DFT results

Task: estimate the PBEsol result for delafossite GaCuO2 [R-3m] (ε_biax = +1% in the (0001) plane).
Answer: relative change in the (0001) interplanar spacing -0.431 %

In the lab, BeO (P63mc) shows a band gap of 10.6 eV (wurtzite).
Q: What does HSE03 give for bromellite (BeO)?
A: The calculated min. direct gap is 9.248 eV.